First-principles data

We ran PBEsol on orthorhombic WVGeSi₃ (Amm2, No. 38) and found that its average volume per atom is 13.4 Å3/atom.
When GaBBi2 (P3m1) is calculated with LDA, the average volume per atom is 24.8 Å3/atom.
When CoGa2O4 (Fd-3m) is calculated with SevenNet-l3i5 (machine-learned potential), the average volume per atom is 10.8 Å3/atom.
We ran PET-MAD-S 1.6 (machine-learned potential) on alpha-B (R-3m, No. 166) and found that its average volume per atom is 7.1 Å3/atom. As measured, B (R-3m) has a volume of 7.32 Å³/atom (diffraction).
We ran PBEsol on tetragonal ReMnCa₃O₇ (I4mm, No. 107) and found that its average volume per atom is 11.8 Å3/atom.
When rhombohedral K₂TeBr₃I₃ (R3m, No. 160) is calculated with PBEsol, the average volume per atom is 38.5 Å3/atom.
We ran PET-OMat-S (machine-learned potential) on tetragonal SnTaCa₂O₆ (P4/mmm, No. 123) (under 2.5 GPa) and found that its average volume per atom is 13.5 Å3/atom.
We ran PBEsol on InGaPAs (R3m) and found that its average volume per atom is 24.1 Å3/atom.
We ran PET-OMat-S (machine-learned potential) on rhombohedral NbAlCd₂S₆ (R3, No. 146) and found that its average volume per atom is 21.9 Å3/atom.
When orthorhombic CrTmCsO₄ (Imm2, No. 44) is calculated with PBE+U, the average volume per atom is 22.4 Å3/atom.
We ran SevenNet-0 (machine-learned potential) on orthorhombic Ga₄As₃Bi (Pmm2, No. 25) ((001) biaxial strain, ε = +0.75%) and found that its average volume per atom is 26.0 Å3/atom.
We ran PBE+D3(BJ) on trigonal ZrHf₂S₅Te (P3m1, No. 156) ((0001) biaxial strain, ε = +2.4%) and found that its average volume per atom is 23.5 Å3/atom.
When tetragonal Sn₂MgSr₂O₇ (P-42₁m, No. 113) is calculated with rigid-ion Morse (force field), the average volume per atom is 17.6 Å3/atom.
We ran PBE on θ-TaN (P-6m2, No. 187) and found that its average volume per atom is 10.8 Å3/atom. In the lab, TaN (P-6m2) shows a volume of 10.78 Å³/atom (diffraction).
We ran PBE on LaB6 (Pm-3m) and found that its average volume per atom is 10.2 Å3/atom. In experiments on it, the volume is 10.26 Å³/atom (diffraction).
When monoclinic AlB₂N₂As (Cm, No. 8) is calculated with PBEsol, the average volume per atom is 15.4 Å3/atom.
When monoclinic AlGaInLuO₆ (Cm, No. 8) (-1.2% uniaxial strain parallel to [010]) is calculated with PBE, the average volume per atom is 11.8 Å3/atom.
When high-temperature hexagonal CuCsCl₃ (under 1.5 GPa) is calculated with CHGNet 0.3.0 (machine-learned potential), the average volume per atom is 25.6 Å3/atom. Experiment gives CuCsCl3 (P6122) at ambient pressure a volume of 26.94 Å³/atom (diffraction).
We ran PBE on rhombohedral NbTaLi₂O₆ (R3, No. 146) ((0001) biaxial strain, ε = -1.5%) and found that its average volume per atom is 10.6 Å3/atom.
When Cs3AgO (P63/mmc) is calculated with PBEsol, the average volume per atom is 38.6 Å3/atom.
When orthorhombic TaNaO₃ (Pnma, No. 62) (under 8 GPa) is calculated with LDA, the average volume per atom is 10.7 Å3/atom. Measurements on TaNaO3 (Pnma) at ambient pressure find a volume of 12.54 Å³/atom (diffraction).
We ran PBE on Hf3VCN3 (Amm2) (spins alternating (001) planes) and found that its average volume per atom is 11.2 Å3/atom.
When zinc-blende AlAs (F-43m) is calculated with LDA, the average volume per atom is 22.2 Å3/atom. Measurements on it find a volume of 22.67 Å³/atom (diffraction).
When Ta3Mn3Sb2 (Pmm2) (-1.2% biaxial strain in the (010) plane) is calculated with PET-OMat-S (machine-learned potential), the average volume per atom is 16.6 Å3/atom.